formula & symmetry & case & observed & method & remark & result \\
\hline
W3GeSi5 & Imm2 & +0.75% shear strain between [100] and [001] & - & DFT (PBE) & doubtful & average DOS within approximately ±0.2 eV of the Fermi level 0.112 states/eV per atom \\
TlRbH2 & P4/mmm & - & - & vdW-DF-C09 & - & Debye temperature from elastic constants 172.6 K \\
Sn4SSeTe2 & Pm & on the lattice of Ge4SSeTe2 & - & rev-vdW-DF2 & doubtful & average DOS within approximately ±0.2 eV of the Fermi level 0.065 states/eV per atom \\
PbZrO2Se & P4/mmm & - & - & DFT (PBE) & - & lowest optical phonon frequency at Γ (imaginary shown as negative) -169.3 cm⁻¹ \\
BiSe & P21/c & - & BiSe (hexagonal, P-3m1): density 8.4 g/cm³ & PBE+D3(BJ) & - & ρ 8.076 g/cc; ⟨d_NN⟩ 2.762 Å; cell parameter a 5.855 Å; lattice constant b 6.869 Å; unit-cell parameter c 8.296 Å; β angle of the conventional unit cell 134.8 degrees \\
orthorhombic SiS2 & - & +2.4% biaxial strain in the (001) plane, other dimensions held & - & PBE+D3(BJ) & - & ⟨d_NN⟩ 2.143 Å; minimum first-shell distance around Si 2.143 Å; maximum first-shell bond length around silicon 2.143 Å \\
TiSiO4 & Cmmm & - & - & DFT (PBE) & - & harmonic average of the effective mass of holes over crystal directions 1.765 m₀ \\
GeSi2O6 & C222 & at 3 GPa & - & hybrid DFT (HSE06) & - & computed energy band gap 6.67 eV \\
TiSSe & P-3m1 & - & - & PBE+D3(BJ) & - & cell parameter a 3.412 Å; unit-cell parameter c 11.40 Å; ρ 4.589 g/cc; ⟨d_NN⟩ 2.476 Å; minimum first-shell distance around Ti 2.423 Å; maximum first-shell bond length around titanium 2.528 Å \\
Se3Cl2 & P21/c & +2.4% uniaxial strain along [100], other dimensions held & - & DFT-LDA & - & energy relative to the unstrained structure 1.002 meV per atom; uniaxial stress (+ tensile, − compressive) 0.666 GPa \\
NiAgIn & P3m1 & - & - & SevenNet-0 (machine-learned potential) & - & V/N 16.5 Å³/atom \\
CdCl2 & - & two-dimensional structure & - & hybrid DFT (HSE06) & - & computed energy band gap 5.53 eV \\
In2GeHfO7 & Cm & +3% biaxial strain in the (001) plane & - & DFT (PBEsol) & - & electron effective mass 0.36 m₀ \\
InGaAsSb & P3m1 & - & - & DFT (PBE) & - & average DOS within approximately ±0.2 eV of the Fermi level 0.120 states/eV per atom \\
WMoS4 & R3m & +2% biaxial strain in the (0001) plane & - & PBE+D3(BJ) & - & electron effective mass 0.63 m₀ \\
spinel ZnCr2O4 & - & +1.2% biaxial strain in the (001) plane & - & optB86b-vdW+U & not the ground state; doubtful: it includes the strain energy of another functional's geometry & energy relative to the unstrained structure -1.013 meV per atom \\
LaIrSi3 & I4mm & -1% biaxial strain in the (001) plane & - & PET-OMat-S (machine-learned potential) & - & energy relative to the unstrained structure 2.339 meV per atom; mean in-plane normal stress in the tension-positive convention -2.132 GPa \\
Nb2BAs & P63/mmc & - & - & DFT (PBEsol) & - & enthalpy of formation -0.75 eV per atom \\
SnGe & F-43m & - & - & DFT (PBEsol) & - & V/N 28.5 Å³/atom \\
VNbO4 & Pc & +1.6% biaxial strain in the (001) plane, other dimensions held & - & DFT (PBEsol) & - & average DOS within approximately ±0.4 eV of the Fermi level 0.390 states/eV per atom; spin polarisation near the Fermi level 72.37 %; highest spin moment of any atom 1.655 μ_B; energy relative to the unstrained structure 7.499 meV per atom; mean in-plane normal stress in the tension-positive convention 7.174 GPa \\
zinc-blende Si0.5Ge0.5 & F-43m & +1.6% biaxial strain in the (110) plane & - & WC & - & energy relative to the unstrained structure 6.145 meV per atom; mean in-plane normal stress in the tension-positive convention 2.842 GPa \\
Ni2InSb & P21 & - & - & MACE-MPA-0 (machine-learned potential) & doubtful: it relaxed to a cell whose proportions differ from the given one's by over 8%; without LO-TO splitting & highest optical phonon frequency at Γ 194 cm⁻¹ \\
Co2AuBi & P21 & at 4 GPa & - & DFT (r2SCAN) & - & magnetic moment 0.84 μB/atom \\
Cd2LaTaN4 & I-4m2 & - & - & TPSS & - & average DOS within approximately ±0.2 eV of the Fermi level 0.066 states/eV per atom \\
antifluorite Li2O & - & -2% biaxial strain in the (111) plane & unstrained Li2O (antifluorite, Fm-3m): highest zone-centre phonon 520 cm⁻¹ (powder, Raman spectroscopy) & PBE+D3(BJ) & without LO-TO splitting & highest optical phonon frequency at Γ 581 cm⁻¹ \\
Cs5RbBr6 & P2/m & -0.8% uniaxial strain along [100] & - & PW91 & - & electron effective mass 0.33 m₀ \\
ordered InSe0.75S0.25 & R3m & at 4 GPa & - & DFT-LDA & - & harmonic average of the effective mass of holes over crystal directions 0.158 m₀ \\
In2GaSb3S9 & - & two-dimensional structure & - & HSE06@PBE & - & computed energy band gap 1.63 eV \\
NaBrF2 & R-3m & - & - & DFT (PBEsol) & - & lowest optical phonon frequency at Γ (imaginary shown as negative) -80.00 cm⁻¹; average ε_∞ 2.489; n_∞ (orientational average) 1.578; signed birefringence (n_ε − n_ω) 0.257 \\
ordered CuSe0.5Te0.5 & P-6m2 & - & - & DFT-LDA & - & computed energy band gap 0.00 eV \\
Fe3NiB4 & Cm & -0.5% uniaxial strain along [100] & - & DFT (PBE) & - & maximum first-shell bond length around nickel 2.228 Å; average transverse strain 0.153 % \\
TiSi3O8 & P3m1 & +2.4% uniaxial strain along [1-100], other dimensions held & - & DFT (PBEsol) & - & ⟨d_NN⟩ 1.641 Å; minimum first-shell distance around Ti 1.781 Å; maximum first-shell bond length around titanium 1.821 Å \\